DFT results

Sr16CdCo7Te8O48 (No. 2); r²SCAN+U; compression modulus 137 GPa
LaGd7Ga8O24 (Cm); DFT (r2SCAN); compression modulus 194 GPa
SrCaI4 (P2/m); r²SCAN+rVV10; compression modulus 13 GPa
CuGaSnSe4 (No. 82); DFT (r2SCAN); compression modulus 39 GPa
ZrNiAl-type LaPtSn; DFT (r2SCAN); compression modulus 101 GPa
RuCd3In8Sn4As16 (No. 119); r²SCAN+rVV10; compression modulus 59 GPa
Fe4Ni (No. 69); r²SCAN+rVV10; compression modulus 187 GPa; vs measured: Fe0.8Ni0.2 (alloy, ε (hcp), P63/mmc): bulk modulus = 171.8 GPa (high-pressure phase, extrapolated to zero pressure, diamond-anvil XRD)
V4GaC2 (No. 63); DFT (r2SCAN); compression modulus 217 GPa
Ce2NiAl4Ge2 (No. 139); DFT (r2SCAN); compression modulus 84 GPa
CO2 (No. 136); r²SCAN+rVV10; compression modulus 11 GPa; vs measured: CO2 (Pa-3): bulk modulus = 8 GPa (from measured speeds of sound)
Mn2Al13 (No. 2); DFT (r2SCAN); compression modulus 86 GPa
LiPa3O8 (C2); DFT (r2SCAN); compression modulus 157 GPa
Sc2Pd3Ga (No. 164); DFT (r2SCAN); compression modulus 132 GPa
wurtzite LiCl; r²SCAN+rVV10; compression modulus 28 GPa; vs measured: LiCl (rocksalt, Fm-3m): bulk modulus = 29.8 GPa (293 K)
KZr4Te8 (No. 166); r²SCAN+rVV10; compression modulus 18 GPa
ScMgGa2 (No. 123); DFT (r2SCAN); compression modulus 74 GPa
Ba5Rh14B10 (No. 69); DFT (r2SCAN); compression modulus 172 GPa
Ge5Si11 (No. 1); DFT (r2SCAN); compression modulus 89 GPa
Li3Ni2SbO6 (No. 12); r²SCAN+U; compression modulus 122 GPa
SmCoB (No. 129); DFT (r2SCAN); compression modulus 86 GPa
CaTeO3 (No. 4); r²SCAN+rVV10; compression modulus 35 GPa
Mn3CoRu2As3 (No. 38); DFT (r2SCAN); compression modulus 152 GPa
CeRhIn4Sb (P4/mmm); r²SCAN+rVV10; compression modulus 72 GPa
Ca2TaMoO6 (No. 11); r²SCAN+U+rVV10; compression modulus 176 GPa
Pt3SnBi2 (Cmcm); r²SCAN+rVV10; compression modulus 130 GPa
Ti2In2N (R-3m); DFT (r2SCAN); compression modulus 114 GPa
Sr2Cu2ZrS5 (No. 12); DFT (r2SCAN); compression modulus 63 GPa
Sr-åkermanite (Sr2MgSi2O7); r²SCAN+rVV10; compression modulus 97 GPa; vs measured: bulk modulus = 107 GPa (high-pressure synchrotron X-ray diffraction)
Ba3Co(CN)3 (No. 176); r²SCAN+rVV10; compression modulus 58 GPa
DyPdBi (F-43m); DFT (r2SCAN); compression modulus 89 GPa
Zn2GaPN4 (I-4); r²SCAN+rVV10; compression modulus 204 GPa
Sn2Te5 (No. 12); DFT (r2SCAN); compression modulus 15 GPa